{"formula": "rhombohedral As1 F6 Tl1", "sg": "No. 148", "xc": "HSE06@PBE", "computed smallest direct gap [eV]": 6.378}
{"formula": "rhombohedral As1 Cl1 Mg2", "sg": "No. 160", "xc": "PET-OMat-S+D3(BJ) (machine-learned potential)", "remark": "without LO-TO splitting", "top optical phonon [cm⁻¹]": 331}
{"formula": "tetragonal Ge1 Mg2 N4 Si1", "sg": "No. 82", "case": "at a pressure of 10 GPa", "xc": "HSE06@PBE", "computed band gap [eV]": 4.85}
{"formula": "BiSb3Te6", "case": "sheet, +1.5% biaxial strain in its plane", "xc": "PBE+D3(BJ)", "remark": "doubtful", "hole mass (harmonic mean over directions) [m_e]": 0.583}
{"formula": "orthorhombic Ba3 O7 Ti2", "sg": "No. 42", "case": "(001) biaxial strain, ε = +1%", "xc": "DFT-PBEsol", "computed smallest direct gap [eV]": 2.246}
{"formula": "Co2AlCu", "sg": "P-6m2", "xc": "DFT (LDA)", "net moment [μB per atom]": 0.36}
{"formula": "orthorhombic Al3 Cu2 Ni1", "sg": "No. 42", "case": "constrained to the IrCu2Al3 lattice", "xc": "vdW-DF-C09", "density of states within about 0.2 eV of the Fermi level [states/eV per atom]": 0.445}
{"formula": "tetragonal Hf1 O4 Zr1", "sg": "No. 119", "case": "constrained to the ZrTiO4 lattice", "xc": "hybrid DFT (HSE06)", "computed band gap [eV]": 5.91}
{"formula": "orthorhombic Co1 Ni1 W2", "sg": "No. 47", "xc": "DFT-PBE", "density [g/cm³]": 15.16, "mean distance to the nearest neighbour [Å]": 2.645, "lattice constant a [Å]": 2.671, "lattice constant b [Å]": 3.732, "lattice constant c [Å]": 5.332, "mean distance from the W site to its 12 nearest neighbours [Å]": 2.659}
{"formula": "monoclinic Co1 Pt1 Si2", "sg": "No. 4", "xc": "DFT-PBE", "remark": "doubtful: it includes the strain energy of another functional's geometry", "energy of formation [eV per atom]": -0.37}
{"formula": "rhombohedral Bi1 Cu1", "sg": "No. 166", "xc": "DFT (r2SCAN)", "density [g/cm³]": 10.47, "mean distance to the nearest neighbour [Å]": 2.785, "lattice constant a [Å]": 3.940, "lattice constant c [Å]": 9.645, "mean distance from the Bi site to its 12 nearest neighbours [Å]": 3.362}
{"formula": "S1 Se1 Ti1", "case": "two-dimensional (2D) nanosheet, constrained to the SnSSe lattice", "xc": "DFT-PBEsol", "remark": "doubtful", "electron affinity [eV]": 5.39}
{"formula": "trigonal Se1 Te2 Zn3", "sg": "No. 156", "xc": "PET-OMAD-S+D3(BJ) (machine-learned potential)", "shear modulus (Hill average) [GPa]": 24.74, "Young's modulus (Hill average) [GPa]": 64.97, "elastic constant C11 [GPa]": 92.82, "elastic constant C12 [GPa]": 45.31, "elastic constant C13 [GPa]": 32.39, "elastic constant C33 [GPa]": 115.3}
{"formula": "hexagonal Fe2 P1", "sg": "No. 189", "observed": "formation enthalpy = -39 kcal/mol (298 K)", "xc": "WC", "remark": "doubtful: it includes the strain energy of another functional's geometry", "energy of formation [eV per atom]": -0.52}
{"formula": "tetragonal N2 Ti1 Zr1", "sg": "No. 123", "xc": "PW91", "density of states within about 0.2 eV of the Fermi level [states/eV per atom]": 0.428, "mean Fermi velocity [10⁵ m/s]": 7.100}
{"formula": "ScAlN2", "sg": "Pm", "xc": "DFT (r2SCAN)", "computed band gap [eV]": 1.16}
{"formula": "orthorhombic Mg1 O3 Zn2", "sg": "No. 36", "case": "-0.8% uniaxial strain parallel to [010]", "xc": "PET-OMat-S (machine-learned potential)", "energy relative to the unstrained cell [meV/atom]": 0.289, "uniaxial stress, positive in tension [GPa]": -0.950}
{"formula": "Ba2ZrTiO6", "sg": "Fm-3m", "observed": "Ba2ZrTiO6 (alloy, Pm-3m): band gap = 3.3 eV (diffuse reflectance)", "xc": "HSEsol", "computed band gap [eV]": 3.66}
{"formula": "orthorhombic Ta1 W1", "sg": "No. 67", "case": "(100) biaxial strain, ε = +1%", "xc": "DFT (r2SCAN)", "volume [Å³ per atom]": 17.1}
{"formula": "rhombohedral Ge3 N8 Si3", "sg": "No. 146", "xc": "PET-OMat-S (machine-learned potential)", "bulk modulus [GPa]": 217}
{"formula": "AcN", "sg": "P63mc", "xc": "PET-OMat-S (machine-learned potential)", "remark": "without LO-TO splitting", "top optical phonon [cm⁻¹]": 399}
{"formula": "ZrV2SSe5", "sg": "P3m1", "xc": "PBE+D3(BJ)", "density [g/cm³]": 5.667, "mean distance to the nearest neighbour [Å]": 2.525, "lattice constant a [Å]": 3.473, "lattice constant c [Å]": 17.40, "mean distance from the V site to its 6 nearest neighbours [Å]": 2.507}
{"formula": "rhombohedral O6 Ru1 Ti1 V2", "sg": "No. 146", "case": "+1% (0001) biaxial strain, out-of-plane dimension fixed", "xc": "DFT-PBEsol", "net moment [μB per atom]": 0.40}
{"formula": "monoclinic Nb4 Pb3 S16 Sr3", "sg": "No. 12", "case": "constrained to the Ba3Pb3Nb4S16 lattice", "xc": "HSE06@PBE", "computed smallest direct gap [eV]": 2.704}